First-principles data

MgBeSe2 in Cm, #8 by r²SCAN => formation energy -1.15 eV atom⁻¹
ordered In0.8Al0.2P in R3m, #160 by GGA-PBEsol => lowest ω_opt(Γ) (< 0 if imaginary) 39.42 cm⁻¹
Ga2Al5As5P2 in R3m, #160 by HSE (remark: doubtful: it includes the strain energy of another functional's geometry) => formation energy -0.59 eV atom⁻¹
CrSi2 in Fddd, +1% biaxial strain in the (001) plane by revM06 => computed direct gap Eg,dir 2.522 eV, E(ε) − E(0) 2.188 meV atom⁻¹, ⟨σ∥⟩ (tension positive) 3.276 GPa; vs experiment: unstrained CrSi2 (P6222): smallest direct gap = 0.67 eV (optical absorption)
AgZn2AlSeS3 in Cm, #8 by r²SCAN => volume 21.1 Å3/atom
InP in Cmc21, #36 by r²SCAN => unit cell dimension a 4.170 Å, lattice parameter b 7.216 Å, lattice parameter c 6.843 Å, density 4.703 g cm⁻³, avg. NN distance rNN 2.555 Å, mean separation ⟨d⟩ between indium and its 4 closest neighbors 2.557 Å; vs experiment: InP (cubic -43m, F-43m): density = 4787 kg/m³
YN2 in C2/c, #15 by r²SCAN => formation energy -0.98 eV atom⁻¹
CsKP2O4 in C2, #5 by r²SCAN (remark: doubtful) => CBM effective mass 1.12 m_e
CaAg3Zn2 in Cmmm by r²SCAN => formation energy -0.22 eV atom⁻¹
Rb2Li2ThO4 in C2/m, #12, under biaxial strain of +2.25% in the (010) plane, other dimensions fixed by rMS-RPBEl => E(ε) − E(0) 4.934 meV atom⁻¹, ⟨σ∥⟩ (tension positive) 2.199 GPa
NiB in Cmcm, #63 by DFT-LDA => volume 7.6 Å3/atom; vs experiment: volume = 8.02 Å³/atom (diffraction)
hexagonal Ac2O3 in P-3m1, #164, under 8 GPa pressure by PBEsol+SOC => computed direct gap Eg,dir 3.643 eV
CoPt2Ni in P2/m, +2.4% biaxial strain in the (001) plane by HSE12 => computed VBM–CBM gap 0.00 eV
ZnGePAs in R3m by HSE => computed VBM–CBM gap 0.00 eV
K2Na2OSe in P4mm, #99, -0.8% equibiaxial strain in (100) by GGA-PBEsol => lowest ω_opt(Γ) (< 0 if imaginary) -42.47 cm⁻¹, relative permittivity εr (electronic contribution, averaged over directions) 3.790, static refractive index n(0) averaged over directions 1.947
TaCuAl in P-62m, #189, constrained to the TaIrAl lattice by DFT-LDA => density of states within about 0.2 eV of the Fermi energy 0.771 states/eV per atom